First-principles data

Cs2Cu3SnF12 (R-3m, no. 166)
functional: r²SCAN
remark: the magnetic order is undecided
largest local moment: 0.76 μ_B
spontaneous magnetization: 0.04 T
energy of the lowest non-ferromagnetic order relative to the ferromagnetic state: -34 meV per magnetic atom
measured: Cs2Cu3SnF12 (monoclinic low-temperature phase, P21/c): ordered moment = 0.52 μB (for Cu, 10 K, neutron powder diffraction)